First-principles data

[HSE06] Li5Zn2Ni3In5O15 (space group Imm2): calculated band gap = 3.3 eV
[HSE06] LiCuAs2 (space group Pna21): calculated band gap = 0.8 eV
[DD-r2SCANH with spin-orbit coupling] TlIn2P3S12 (space group C2): calculated band gap = 3.0 eV
[r2SCAN+rVV10] Ba4Sr7GaSb9 (space group Iba2): calculated band gap = 1.0 eV
[r2SCAN+rVV10] tin(II) oxide (space group P31c): calculated band gap = 1.7 eV; vs lab value: SnO (P4/nmm): band gap 0.7 eV
[DD-RSH-CAM with spin-orbit coupling] NH4In4IBr4 (space group P21/m): calculated band gap = 1.8 eV
[r2SCANh] lanthanum gallium garnet (space group Ia-3d): calculated band gap = 4.6 eV
[HSE06] LaVN2 (space group I-42d): calculated band gap = 0.0 eV
[HSE06] Ca3V2O8 (space group P21/c): calculated band gap = 5.6 eV; vs lab value: Ca3V2O8 (R3c): optical gap 3.55 eV (powder, UV-vis diffuse reflectance onset)
[HSE06] Ca4LuO(BO3)3 (space group Cm): calculated band gap = 6.2 eV
[PBE0] Ra2LuNbO6 (space group Fm-3m): calculated band gap = 5.3 eV
[r2SCAN] SmPd4Ag5 (space group P4/mmm) (remark: 4f levels left out): calculated band gap = 0.0 eV
[GW (G₀W₀@r2SCAN)] HgCdTe2 (space group I-42d), start: r²SCAN: calculated band gap = 0.7 eV
[HSE06] aluminum orthoarsenate (space group I41md): calculated band gap = 3.0 eV
[rev-vdW-DF2] Li4(O2)F2 (space group P63/mmc): calculated band gap = 2.9 eV
[HSE06] SnGeS2 (space group P21/m): calculated band gap = 1.5 eV